Computed values

Crystal & Symmetry & Case & experiment & Method & Cell volume per atom [Å^3/atom] \\
\hline
Pt2AgIn & P4/mmm, #123 & - & - & MACE-MPA-0 (machine-learned potential) & 17.1 \\
ordered CdSe0.25Te0.75 & P3m1, #156 & +1% biaxial strain in the (0001) plane & - & bond-order (force field) & 32.7 \\
SrGeMoO6 & P312, #149 & -2.25% biaxial strain in the (11-20) plane & - & PET-OMAD-S+D3(BJ) (machine-learned potential) & 12.7 \\
hexagonal close-packed lithium & - & +3.6% biaxial strain in the (11-20) plane & unstrained Li (P63/mmc): volume = 21.34 Å³/atom (78 K, diffraction) & optB88-vdW & 21.1 \\
ordered Ga0.5Al0.5N & P3m1, #156 & +1.5% biaxial strain in the (0001) plane & - & PET-OMAD-S (machine-learned potential) & 11.2 \\
C15 CaPt2 & - & - & - & rev-vdW-DF2 & 18.8 \\
molybdenum diphosphide & C2/m, #12 & +1% uniaxial strain along [010] & - & DFT (LDA) & 14.3 \\
ordered In0.5Al0.5P & P3m1, #156 & - & - & DFT-PBEsol & 22.8 \\
Fe4Co3Pt & P4/mmm, #123 & - & - & DFT-PBEsol & 11.7 \\
GeBiSbS4 & I-4m2, #119 & - & - & WC & 23.8 \\
silver metagermanate & Cmc2_1, #36 & - & - & MACE-MPA-0 (machine-learned potential) & 15.0 \\
HfTaC2 & P4/mmm, #123 & - & - & rev-vdW-DF2 & 11.6 \\